DFT results

PBEsol predicts that the R8 Ge (101̄0) surface (H-passivated thin film, t = 9.3 Å) has an ionization energy of 4.42 eV.
r2SCAN+D4 predicts that a sheet of Bi₂S₃ [R3̄m, no. 166] (2 monolayers) has an ionization energy of 6.25 eV.
WC gives the (11-20) surface of ScCu2InO4 [P-3m1] (4.8 Å film) an ionization energy of 4.17 eV.
r²SCAN gives the tetragonal WO₃ (100) surface [P4/ncc, no. 130] (10.5 Å thick layer) an ionization energy of 8.99 eV.
LDA predicts that the In₂GaP₂As (010) surface [Imm2, no. 44] (18.3 Å thick layer) has an ionization energy of 5.13 eV.
LDA gives the wurtzite GaP (101̄0) surface [P6₃mc, no. 186] (13.3 Å thick layer) an ionization energy of 5.37 eV. As measured, GaP (F-43m) has an ionisation energy of 6.01 eV.
PBEsol gives the ordered Mg₀.₅Zn₀.₅O (112̄0) surface [R3̄m, no. 166] (6.0 Å thick layer) an ionization energy of 4.90 eV.
HSE06@PBE gives the Al₂O₃ (112̄0) surface [R3m, no. 160] (6.1 Å thick layer) an ionization energy of 8.04 eV.
PBE0@PBE gives the scheelite ZrGeO₄ (001) surface (5.3 Å thick layer) an ionization energy of 9.08 eV.
PBEsol predicts that the CaCl2-type CaBr₂ (001) surface (4.3 Å thick layer) has an ionization energy of 7.42 eV.
r2SCAN+rVV10 gives the AlNbO₄ (010) surface [Pbcn, no. 60] (16.9 Å thick layer) an ionization energy of 7.12 eV.
HSE06 predicts that the (010) surface of InAl3AsBi3 [Cm] (4.4 Å film) has an ionization energy of 5.12 eV.
PBE0@PBE predicts that a sheet of ordered InTe₀.₅Se₀.₅ [R3m, no. 160] (2 monolayers) (remark: doubtful) has an ionization energy of 6.20 eV.
LDA predicts that the (11-20) surface of MgZnSe2 [R3m] (4.0 Å film) has an ionization energy of 6.26 eV.
PBE gives the RuGeS (100) surface [Pmn2₁, no. 31] (5.9 Å thick layer) an ionization energy of 4.57 eV.
PBEsol+D3(BJ) gives the (111) surface plane of cuprite (Cu₂O) (10.0 Å thick layer) an ionization energy of 4.91 eV. In experiments on it, the ionisation energy is 5.78 eV ((111) face, 90 K, 6 eV laser photoemission).
HSE06@PBE predicts that the GeSi₅ (100) surface [I4̄m2, no. 119] (H-passivated thin film, t = 7.8 Å) has an ionization energy of 5.07 eV.
WC gives the (100) surface of ZrO2 [P42/nmc] (9.1 Å film) an ionization energy of 5.02 eV.
PBEsol predicts that the ordered In₀.₅Al₀.₅Sb (112̄0) surface [P3m1, no. 156] (11.2 Å thick layer) has an ionization energy of 4.81 eV.
LDA gives the In₄AlP₃As₂ (112̄0) surface [R3m, no. 160] (6.2 Å thick layer) an ionization energy of 5.37 eV.
PBEsol gives the SiO₂ (100) surface [P2₁, no. 4] (13.1 Å thick layer) an ionization energy of 6.47 eV. Experimentally, SiO2 (amorphous) has an ionisation energy of 9.4 eV.
PBEsol predicts that the (100) surface of matlockite-type SrFBr [P4/nmm] (6.3 Å film) has an ionization energy of 5.54 eV.
HSE06@PBE predicts that a sheet of Nb₂O₅ [P2₁/m, no. 11] (number of layers: 1) has an ionization energy of 10.43 eV. In experiments on Nb2O5 (phase not stated), the ionisation energy is 7.79 eV.
PBEsol gives the AlN (112̄0) surface (6.2 Å thick layer) an ionization energy of 5.91 eV. In experiments on AlN (P63mc), the ionisation energy is 9.5 eV (air-exposed epitaxial film, unchanged after sputter and anneal, synchrotron ARUPS).